r²SCAN gives orthorhombic Ir3RuO8 (No. 71) (biaxial ε_∥ = -1%, (100) plane) a volume of 10.5 Å3/atom. GGA-PBEsol predicts that tetragonal AgPt6Zr (No. 123) has a volume of 15.6 Å3/atom. PET-OMat-S (machine-learned potential) predicts that tetragonal MoW4Ta5 (No. 123) has a volume of 17.0 Å3/atom. PET-MAD-S 1.6 (machine-learned potential) gives tetragonal Ru4NbTa3 (No. 139) (under uniaxial strain of -1.6% in the [110] direction) a volume of 15.7 Å3/atom. PET-OMAD-S+D3(BJ) (machine-learned potential) predicts that orthorhombic CSe2 (No. 60) has a volume of 24.7 Å3/atom. GGA-PBEsol gives monoclinic SnMn16Ge (No. 12) (under uniaxial strain of +3.6% in the [010] direction) a volume of 11.2 Å3/atom. vdW-DF3-opt2 predicts that tetragonal Al2Ag2NiRhTi2 (No. 115) has a volume of 14.8 Å3/atom. PET-OMat-S (machine-learned potential) gives rhombohedral NiBa3O4 (No. 167) (biaxial ε_∥ = +1%, (0001) plane) a volume of 19.4 Å3/atom. PET-OMat-S (machine-learned potential) gives triclinic SnHgCu2S2Se2 (No. 1) (under 4 GPa) a volume of 22.2 Å3/atom. r2SCAN+D3(BJ) predicts that triclinic C6H11NSe5 (No. 1) (under 2 GPa) has a volume of 11.4 Å3/atom. GGA-PBEsol predicts that trigonal W2Ge (No. 162) has a volume of 18.2 Å3/atom. GGA-PBEsol predicts that rhombohedral AuYO3 (No. 167) has a volume of 12.7 Å3/atom. HSE06 gives hexagonal WZnN2 (No. 194) a volume of 9.8 Å3/atom. As measured, Ni3P (I-4) has a volume of 10.98 Å³/atom (diffraction). MACE-MPA-0 (machine-learned potential) gives Ni3P (P6322) a volume of 12.4 Å3/atom. r²SCAN predicts that HfV2WO10 (P4) (at 7.5 GPa) has a volume of 11.8 Å3/atom. r²SCAN gives Cu6Ga (R-3m) a volume of 11.9 Å3/atom.